DFT results

monoclinic AlNbO4 (P2/c) / HSE06 / calculated maximum bandgap in the neighbourhood of the Fermi energy 4.753 eV / calculated occupied-unoccupied gap 4.753 eV
HgAl2SeTe3 (P1), S substituting for Se, 1 in 5 / HSE06 / calculated maximum bandgap in the neighbourhood of the Fermi energy 1.963 eV / calculated occupied-unoccupied gap 1.963 eV
Ca2SnO4 (Pbam), Na substituting for Ca, 1 in 8 / B1WC / calculated maximum bandgap in the neighbourhood of the Fermi energy 3.480 eV / net spin magnetisation per cell 1 μB / largest on-site spin moment 0.236 μB; vs experiment: undoped Ca2SnO4 (Pbam): band gap = 5.05 eV
monoclinic SrSn2Te3 (C2/m) / HISS / calculated maximum bandgap in the neighbourhood of the Fermi energy 1.279 eV / calculated occupied-unoccupied gap 1.279 eV
RbLaMo2O8 (P4/nnc), neutral O vacancy, 24-atom cell / r2SCAN / calculated maximum bandgap in the neighbourhood of the Fermi energy 2.652 eV / calculated occupied-unoccupied gap 1.453 eV
rhombohedral ScCuO2, Sc-site In, 25% In doping / mBJ / calculated maximum bandgap in the neighbourhood of the Fermi energy 2.043 eV / calculated occupied-unoccupied gap 2.043 eV; vs experiment: undoped ScCuO2 (3-layer polytype, R-3m): optical gap = 3.88 eV (powder, UV-vis absorption spectra)
triclinic As2Te3 (P-1) / PBE0 / calculated maximum bandgap in the neighbourhood of the Fermi energy 0.943 eV / calculated occupied-unoccupied gap 0.943 eV; vs experiment: As2Te3 (amorphous): optical gap = 0.83 eV (300 K, liquid quenched)
HfZr3O8 (I-42m), neutral Hf vacancy, 48-atom cell / r2SCAN / calculated maximum bandgap in the neighbourhood of the Fermi energy 3.083 eV / calculated occupied-unoccupied gap 1.016 eV
HRhS2, 2D form / HSE06 / calculated maximum bandgap in the neighbourhood of the Fermi energy 1.699 eV / calculated occupied-unoccupied gap 1.699 eV
Sn3GeSi6 (Cm) / HSE06 / calculated maximum bandgap in the neighbourhood of the Fermi energy 0.676 eV / calculated occupied-unoccupied gap 0.676 eV
rhombohedral CdAl4P4Se (R3m), Se-site As, 1/4 substitution / rev-vdW-DF2 (remark: doubtful: the moment doesn't fit the electron count, so bands are partly filled on this k-mesh) / calculated maximum bandgap in the neighbourhood of the Fermi energy 0.912 eV / calculated occupied-unoccupied gap 0.000 eV
cubic CdO2, O-site F, 1/16 substitution / GAM / calculated maximum bandgap in the neighbourhood of the Fermi energy 1.370 eV / calculated occupied-unoccupied gap 0.000 eV
tetragonal Al4As3Sb (I-42m) / DSH / calculated maximum bandgap in the neighbourhood of the Fermi energy 1.846 eV / calculated occupied-unoccupied gap 1.846 eV
monoclinic Rb5H3Cl2 (C2/m), neutral Rb monovacancy (12-fold site), cell size N_atoms = 30 / DD-r2SCANH / calculated maximum bandgap in the neighbourhood of the Fermi energy 4.299 eV / net spin magnetisation per cell 1 μB / largest on-site spin moment 0.442 μB
tetragonal perovskite PbTiO3, Pb-site Sb, 1/8 substitution / r2SCAN (remark: doubtful) / calculated maximum bandgap in the neighbourhood of the Fermi energy 2.331 eV
trigonal Ba3SrNb2O9 (P-3m1), O-site As (6-fold site), 1/18 substitution / HSE12s (remark: doubtful) / calculated maximum bandgap in the neighbourhood of the Fermi energy 0.654 eV / net spin magnetisation per cell 0.500 μB / largest on-site spin moment 0.265 μB
monoclinic In7GaSe7S (Pm), neutral In monovacancy (site 2 of 7), cell size N_atoms = 32 / HSE06+D3(BJ) / calculated maximum bandgap in the neighbourhood of the Fermi energy 1.295 eV / calculated occupied-unoccupied gap 0.000 eV
orthorhombic K5AgO2Cl2 (Cmmm), neutral K monovacancy (13-fold site), cell size N_atoms = 30 / DD-r2SCANH / calculated maximum bandgap in the neighbourhood of the Fermi energy 2.421 eV / net spin magnetisation per cell 1 μB / largest on-site spin moment 0.687 μB
Pt3TeSe5, sheet / PBEsol / calculated maximum bandgap in the neighbourhood of the Fermi energy 1.268 eV / calculated occupied-unoccupied gap 1.268 eV
orthorhombic Cs2AuSb (Cmcm), neutral Sb antisite on the Au site, cell size N_atoms = 32 / DD-r2SCANH / calculated maximum bandgap in the neighbourhood of the Fermi energy 1.431 eV / calculated occupied-unoccupied gap 1.431 eV
alpha-NiMoO4 (C2/m) / HSE06 / calculated maximum bandgap in the neighbourhood of the Fermi energy 3.885 eV / calculated occupied-unoccupied gap 3.885 eV / largest on-site spin moment 1.678 μB; vs experiment: band gap = 2.2 eV, ordered moment = 1.62 μB (for Ni, 1.5 K, neutron powder diffraction)
cubic Ba4O3 (P-43m), O-site As, 1/12 substitution / HSE06 / calculated maximum bandgap in the neighbourhood of the Fermi energy 0.371 eV / calculated occupied-unoccupied gap 0.000 eV
monoclinic GaAl3N4 (Cc) / HSE06 / calculated maximum bandgap in the neighbourhood of the Fermi energy 4.514 eV / calculated occupied-unoccupied gap 4.514 eV; vs experiment: Al0.75Ga0.25N (alloy, wurtzite, P63mc): band gap = 5.25 eV (film, 300 K, deep-UV photoluminescence)
monoclinic TaVIr2Ge2 (Pm), neutral Ir monovacancy (site 6 of 8), cell size N_atoms = 48 / HSE06 / calculated maximum bandgap in the neighbourhood of the Fermi energy 0.915 eV / calculated occupied-unoccupied gap 0.915 eV / net spin magnetisation per cell 1 μB / largest on-site spin moment 1.658 μB